First-principles data

crystal; symmetry; functional; remark; top optical phonon [cm⁻¹]; measured
wurtzite ZnO; P6_3mc; PBE+D3(BJ); without LO-TO splitting; 527; highest zone-centre phonon = 551.7 cm⁻¹ (single crystal, 10 K, inelastic neutron scattering)